First-principles data

| Crystal | Space group | System | Theory | Result | expt. |
|---|---|---|---|---|---|
| sinoite (Si$_{2}$N$_{2}$O) | - | neutral N vacancy ($\mathrm{V_{N}}$), 30-atom host supercell | AM05 | cell spin magnetic moment 1 μB; largest single-site spin moment (m$_{max}$) 0.336 μB | - |
| GaAl$_{4}$P$_{5}$ | Imm2, orthorhombic | - | PET-OMAD-S+D3(BJ) (machine-learned potential) | heat of formation -0.48 eV/atom | - |
| TiO$_{2}$ | P6$_{4}$22, hexagonal | substitutional F on the O site ($\mathrm{F_{O}}$), 16.7% F substitution | PBE+U | calculated largest eigenvalue gap in the neighborhood of the Fermi level 2.803 eV; calculated E$_{LUMO}$ − E$_{HOMO}$ 0.681 eV | undoped TiO2 (anatase, I41/amd): band gap 3.2 eV |
| TiTaC$_{2}$(10-10) slab | R-3m, rhombohedral | thickness t = 4.5 Å | DFT-LDA | workfunction 4.19 eV | - |
| zincblende SnC(1 1 0) slab | - | slab thickness 9.0 Å, H-passivated | DFT (PBE) | electron affinity χ 2.83 eV | - |
| ilmenite CdSnO$_{3}$ | R-3, rhombohedral | - | r2SCAN meta-GGA | heat of formation -1.70 eV/atom | - |
| Na$_{3}$HF$_{2}$ | C2/m, monoclinic | - | DFT (PBE) | unit-cell edge length a 10.60 Å; length of lattice vector b 4.730 Å; c 6.699 Å; crystal density 2.252 g/cm³; mean distance to the closest neighbouring atom 2.351 Å; cell angle beta (conventional cell) 108.5 deg | - |
| MgZnO$_{2}$(1 1 0) slab | P4/mmm, tetragonal | thickness t = 4.2 Å | HSE06@PBE | electron affinity χ 3.00 eV | - |